Calculated properties

| Crystal | Symmetry | System | Functional | Average volume per atom [A^3/atom] | measured |
|---|---|---|---|---|---|
| metavariscite (AlPO₄·2H₂O) | - | - | r2SCAN+rVV10 | 8.5 | volume 8.68 Å³/atom (diffraction) |
| cubic Sr₂Pb | Fm3̄m | - | DFT-r2SCAN | 43.6 | Sr2Pb (Pnma): volume 38.47 Å³/atom (diffraction) |
| tetragonal Be₄UN₄ | I4/m | - | DFT-r2SCAN | 8.5 | - |
| orthorhombic CaLaNi₁₀H | Cmmm | - | DFT-r2SCAN | 12.8 | - |
| MgV8O9 | P-1 | - | DFT-r2SCAN | 9.7 | - |
| orthorhombic Lu₆NiIn₂ | Immm | nonmagnetic calculation | DFT-r2SCAN | 25.4 | - |
| PbSn2F6 | P-1 | - | r2SCAN+rVV10 | 16.7 | - |
| monoclinic TlBa₂NbO₆ | C2/m | - | DFT-r2SCAN | 15.0 | - |
| BaSrTe2 | R-3m | - | DFT-PBE | 40.9 | - |
| BiTaO4 | C2/c | - | DFT-r2SCAN | 13.9 | BiTaO4 (Pnna): volume 13.72 Å³/atom (diffraction) |
| cubic LiPt₇ | Fm3̄m | - | DFT-r2SCAN | 14.8 | volume 14.41 Å³/atom (diffraction) |
| rhombohedral CoMnF₆ | R3̄ | - | DFT-r2SCAN | 11.5 | - |
| orthorhombic BaZnAl | Pnma | - | DFT (LDA) | 23.7 | - |
| rhombohedral Gd₂Mn₂Cl | R3̄m | - | DFT-PBE | 24.0 | - |
| orthorhombic VSbO₃ | Pnma | - | r2SCAN+U | 11.8 | - |
| hexagonal La₃ScAs₅ | P6₃/mcm | - | DFT-PBE | 24.0 | - |
| orthorhombic K₃LaBi₂ | Ibam | - | DFT-r2SCAN | 48.0 | - |
| orthorhombic BeSiN₂ | Pca2₁ | - | DFT-HSE06 | 8.3 | BeSiN2 (Pna21): volume 8.36 Å³/atom (diffraction) |
| Ba2Lu2O5 | Cmcm | - | DFT-HSE06 | 16.4 | - |
| tetragonal CaLaH₅ | P4/mmm | - | r2SCANh | 11.7 | - |
| K2GeTeO6 | P-31c | - | r2SCAN+rVV10 | 14.0 | - |
| ZrSnN2 | R3m | - | DFT-r2SCAN | 16.5 | - |
| hexagonal Tm₃Rh₂In₄ | P6̄ | - | DFT-PBE | 22.2 | - |
| tetragonal K₂LiLaBi₂ | P4̄m2 | - | r2SCAN+rVV10 | 37.9 | - |